We ran r2SCAN+rVV10 on Ca₃Al₂O₆ [R3̄, #148] and found that its compression modulus is 116 GPa.
We ran r²SCAN on Sc₂TlS (101̄4) [R3̄m, #166] and found that its vacuum work function is 3.4 eV.
When Zr₂MoO₆ [P1̄, #2] is calculated with Boltzmann equation in r2SCAN+U, the κC/(κP + κC) at T = 300 K (r2SCAN+U phonon BTE) is 2.27 % and the r2SCAN+U BTE mode-averaged phonon linewidth normalized by frequency at 300 K is 1.38 %.
When InGaAsP (011̄5) [R3m, #160] is calculated with r²SCAN, the γ_surf is 0.8 J/m².
When Fe₂Al₄O₉ [P3̄c1, #165] (temperature: 300) is calculated with r²SCAN (remark: without scattering by spins), the lattice contribution to the thermal conductivity at 300 K, maximized over direction (Boltzmann equation, r2SCAN functional) is 14.88 W m⁻¹ K⁻¹, the mean κ_lat at 300 K with no phonon–isotope scattering (r2SCAN phonon BTE) is 13.78 W m⁻¹ K⁻¹, the lattice thermal conductivity along the a axis at 300 K from the Boltzmann transport equation with r2SCAN is 13.11 W m⁻¹ K⁻¹, the BTE-calculated b-direction phonon thermal conductivity κph at 300 K in r2SCAN is 13.11 W m⁻¹ K⁻¹ and the lattice contribution to the c-axis thermal conductivity at 300 K from Boltzmann transport theory at the r2SCAN level is 14.88 W m⁻¹ K⁻¹.
When ErAsTe [Pnma, #62] is calculated with HSE (remark: 4f levels left out), the calculated min. direct gap is 0.69 eV.
When Cs2IrOCl5 [Cmcm] is calculated with r²SCAN (remark: with spin-orbit coupling), the energy relative to competing phases is 51 meV/atom.
When ZrFe₄Al [F4̄3m, #216] is calculated with r²SCAN, the theoretical density is 6.96 g cm⁻³, the energy relative to competing phases is 38 meV/atom, the atomisation energy per atom is 4.84 eV atom⁻¹ and the D(EF) is 0.72 per eV per atom.
When Cs₅Te₃ [I4/m, #87] is calculated with r²SCAN, the energy separation to the next band at the valence band maximum is 0.03 eV, the minimum energy spacing between the highest and second-highest valence bands near the band edge is 0.00 eV and the abs(Ev↑ − Ev↓) is 0.00 eV.
We ran r²SCAN on Zr₂Fe₂Ni₅ [C2/m, #12] and found that its theoretical density is 8.28 g cm⁻³, its energy relative to competing phases is 36 meV/atom, its atomisation energy per atom is 5.20 eV atom⁻¹ and its D(EF) is 0.56 per eV per atom.
We ran GGA-PBEsol on Pr₂Rh₂Cu (0 1 1) [Cmce, #64] and found that its γ_surf is 1.4 J/m².
We ran r²SCAN on antiperovskite Ca₃SnO and found that its shear modulus G is 52 GPa and its elastic modulus (E) is 121 GPa.
We ran r2SCAN+rVV10 on Fe7Al3 [R-3m] and found that its formation enthalpy is -0.1 eV atom⁻¹.
When CaIn₂P₂ [P6₃/mmc, #194] (bands: hse06, direction: fastest, kelvin: 300, field: 100, length: 50, height: 0.8) is calculated with ensemble Monte Carlo (on r2SCAN's valleys corrected by HSE06, with an input set by hand) (remark: with an input chosen by hand), the Monte Carlo electron mobility along the field is 530 cm²/Vs.
We ran r²SCAN on ordered AuIn₀.₅Ga₀.₅ [Pmmn, #59] and found that its formation enthalpy is -0.2 eV atom⁻¹.
When TiNb₂C₂ [R3̄m, #166] is calculated with a learned potential, quasi-harmonic to first order, on a structure that the potential relaxed and DFT didn't, the direction-averaged linear CTE at 300 K (MLIP) is 4.78 ppm/°C, the MLIP-predicted mean CLTE, 300 K to 1000 K is 5.8 ppm/°C, the Grüneisen γ (300 K, ML potential) is 1.36, the thermal pressure coefficient at 300 K from a machine-learning potential is 3.36 MPa/K, the linear thermal expansion coefficient along the a axis at 300 K from a machine-learning potential is 4.5 ppm/°C and the linear thermal expansion coefficient along the b axis at 300 K from a machine-learned potential is 4.5 ppm/°C.
When ordered Mg₀.₂₅Zn₀.₇₅Se [I4̄2m, #121] is calculated with r²SCAN, the calculated min. direct gap is 2.18 eV.
When Ti2Sn3O10 [Cmmm] is calculated with r²SCAN, the compression modulus is 218 GPa.
When Rb₃MgH₅ [I4/mcm, #140] is calculated with r²SCAN, the ε∞ (r2SCAN) is 2.71.
When KCaBO₃ [C2/c, #15] is calculated with r2SCAN0, the high-frequency relative permittivity is 2.58, the minimum optical phonon frequency at q = 0 is 84 cm⁻¹ and the highest zone-centre phonon wavenumber with the longitudinal-optical (LO) correction is 1376 cm⁻¹.
We ran HSE on CuCd₂GaTe₄ [I4̄, #82] and found that its calculated min. direct gap is 1.32 eV.
When BaCuScS₃ [Cmcm, #63] is calculated with r²SCAN, the formation enthalpy is -1.9 eV atom⁻¹.
We ran r²SCAN on Zr₆CN₂ (21̄1̄2) [P3̄1m, #162] and found that its vacuum work function is 3.1 eV.
We ran r2SCAN+rVV10 on CsNd₃Se₄ [P6₃/mmc, #194] and found that its theoretical density is 6.12 g cm⁻³, its energy relative to competing phases is 6 meV/atom and its D(EF) is 0.36 per eV per atom.
When the (110) surface of CaNiGe2 [Cmcm] (no spin) is calculated with r²SCAN, the γ_surf is 0.9 J/m².
We ran r²SCAN on LuPdGa [Pnma, #62] and found that its compression modulus is 112 GPa.
We ran r2SCAN+rVV10 on SmSnBi (1 3 0) [Cmcm, #63] and found that its vacuum work function is 3.9 eV.
We ran r²SCAN on TiBi₂H [R3m, #160] and found that its average volume per atom is 21 Å^3/atom.
We ran r²SCAN on LaAgMg₂F₈ [I4/mmm, #139] and found that its net spin moment is 0.0 μB/atom.
When ordered Sc₂Te₂.₅Se₀.₅ [C2/m, #12] is calculated with r²SCAN, the net spin moment is 0.0 μB/atom.
We ran r2SCAN+rVV10 on wurtzite MgS and found that its average volume per atom is 23 Å^3/atom. Experiment gives MgS (Fm-3m) a volume of 17.61 Å³/atom (diffraction).
When CsBeF₃ [Pnma, #62] is calculated with r2SCAN+rVV10, the theoretical density is 3.76 g cm⁻³, the energy relative to competing phases is 5 meV/atom and the atomisation energy per atom is 4.86 eV atom⁻¹.